First-principles data

At the r2SCAN+U level, rhombohedral Ni2O3 (R-3) shows a maximum local magnetic moment of 1.55 μ_B, a magnetic polarization J of 0.51 T and an energy gain of the FM state over the most stable alternative spin configuration of 4 meV per magnetic atom.

At the r2SCAN+U level, triclinic BaFeSi2O6 (P-1) shows a V/N of 14.7 Å³ per atom.

At the DFT-PBE level, tetragonal Pt2NiAl (P4/mmm) shows an E_f of -0.67 eV/atom.

According to DFT (r2SCAN), cubic K2ThIrO6 (Fm-3m) has a magnetic polarization J of 0.00 T.

According to r2SCAN+rVV10, SrCu2O3 (Cmmm) has a density of 5.60 g/cc, an energy above the convex hull of competing phases of 7 meV/atom and a cohesion energy of 4.71 eV/atom.

According to r2SCAN+U, monoclinic KFe2(PO4)2 (P2_1/c) has a density of 3.45 g/cc and an energy above the convex hull of competing phases of -2 meV/atom.

According to r2SCAN+rVV10, KNb3O4N2 (Amm2) has a total magnetic moment per atom of 0.20 μ_B/atom.

According to DFT-PBE, cubic EuCrN3 (Pm-3m) has an E_f of -0.39 eV/atom.

At the DFT (r2SCAN) level, cubic Cr6ZnSi (Pm-3) shows a total magnetic moment per atom of 0.00 μ_B/atom.

According to hybrid DFT (HSE06), rhombohedral Ba2SrWO6 (R-3) has a calculated min. direct gap of 4.47 eV.

When BaLa2CuO5 (P4/mbm) is measured, the saturation moment per atom is 0.95 μB (La 422-phase, tetragonal P4/mbm, per Cu atom). According to DFT-PBE, tetragonal BaLa2CuO5 (P4/mbm) has a maximum local magnetic moment of 0.54 μ_B, a magnetic polarization J of 0.08 T and an energy gain of the FM state over the most stable alternative spin configuration of 0.0 meV per magnetic atom.

According to DFT (r2SCAN), hexagonal NaCaP (P-62m) has a density of 2.30 g/cc, an energy above the convex hull of competing phases of 27 meV/atom and a cohesion energy of 3.15 eV/atom.

According to DFT (r2SCAN), orthorhombic GdCoC2 (Amm2) has a V/N of 12.2 Å³ per atom.

According to hybrid DFT (HSE06), orthorhombic Y2BiO3Br3 (Pmmn) has a calculated band-gap energy of 4.65 eV.

At the DFT (r2SCAN) level, rhombohedral Li3Hf4As5 (R-3m) (NSP calculation) shows a shear modulus μ of 62 GPa and an E-modulus of 152 GPa.

According to DFT (r2SCAN), H2SiO2 (Im-3) has an E_f of -1.80 eV/atom.

According to r2SCAN+U, rhombohedral Mn2Fe3VO8 (R-3m) has a total magnetic moment per atom of 0.21 μ_B/atom.

In the lab, NaInS2 (R-3m) shows a band gap of 2.3 eV. At the DD-RSH-CAM with spin-orbit coupling level, NaInS2 (R-3m) shows a calculated band-gap energy of 3.45 eV.

At the DFT (r2SCAN) level, cubic LuHfReNi (F-43m) shows a maximum local magnetic moment of 0.37 μ_B, a magnetic polarization J of 0.04 T, an abs(P(EF)) of 11 % and an energy gain of the FM state over the most stable alternative spin configuration of 2.5 meV per magnetic atom.

According to DFT (r2SCAN), orthorhombic Sc3AlN4 (Cmmm) has a calculated min. direct gap of 0.67 eV.

Experiment gives SiO2 (amorphous, fused silica) a band gap of 9.0 eV (298 K). According to DFT-PBE, monoclinic SiO2 (C2/c) has a calculated band-gap energy of 5.62 eV.

At the DD-RSH-CAM with spin-orbit coupling level, cubic Ba2BiScO6 (Fm-3m) shows a calculated DD-RSH-CAM direct–fundamental gap difference Eg,dir − Eg of 0.00 eV.

In experiments on SbF3 (Ama2), the volume is 16.76 Å³/atom (diffraction). According to r2SCAN+rVV10, rhombohedral SbF3 (R-3) has a V/N of 16.3 Å³ per atom.

According to B3LYP, CuNbF6 (R-3) has a calculated min. direct gap of 2.70 eV and a density of 3.11 g/cc.